* monoclinic Cs₂CeThSe₄ (#10): r²SCAN+rVV10 net magnetization 0.00 μB per atom
* monoclinic La₃Y₂Co₂ (#12): DFT-r2SCAN net magnetization 0.00 μB per atom
* monoclinic C₁₀H₂₄N₂NiO₆ (#5): r²SCAN+rVV10 net magnetization 0.05 μB per atom
* triclinic TlPa₂Cl₈ (#2): r²SCAN+rVV10 net magnetization 0.27 μB per atom
* trigonal HgVSbI₆ (#149): r²SCAN+U+rVV10 net magnetization 0.29 μB per atom
* trigonal Mn₂Ga₂Si (#164): DFT-r2SCAN net magnetization 0.95 μB per atom
* double perovskite Ba₂CdReO₆: DFT-r2SCAN net magnetization 0.10 μB per atom; vs measured: Ba2CdReO6 (I4/m): saturation moment per atom = 0.021 μB (polycrystal, 2 K, magnetometry at 7 T)
* rhombohedral Rb₄NpPu₃Te₈ (#166): r²SCAN+rVV10 net magnetization 1.19 μB per atom
* tetragonal CoNi₅Zn₄ (#123): DFT-r2SCAN net magnetization 0.29 μB per atom
* tetragonal Co₅InGa₄ (#123): DFT-r2SCAN net magnetization 0.00 μB per atom
* C10H9ClCuN2O5 (C2/m): r²SCAN+rVV10 net magnetization 0.04 μB per atom
* RhVSe4 (Pmn21): r²SCAN+rVV10 net magnetization 0.00 μB per atom
* orthorhombic La₄FeIn (#71): DFT-r2SCAN net magnetization 0.00 μB per atom
* tetragonal CoNi₅As (#123): DFT-r2SCAN net magnetization 0.00 μB per atom
* C7H6CuN4 (Cmcm): r²SCAN+rVV10 net magnetization 0.00 μB per atom
* monoclinic VFe₆Al₅ (#10): DFT-r2SCAN net magnetization 0.00 μB per atom